Calculated properties

Formula, Space group, Theory, Result, observed
FeNbSb, "F4̄3m, no. 216", OFR2, spin moment at the Nb site 0.00 Bohr magnetons; spin moment at the Fe site 0.00 Bohr magnetons, -
pyrite-type RhSe₂, -, LAK, average volume per atom 19.8 Å³ per atom, volume 17.84 Å³/atom (diffraction)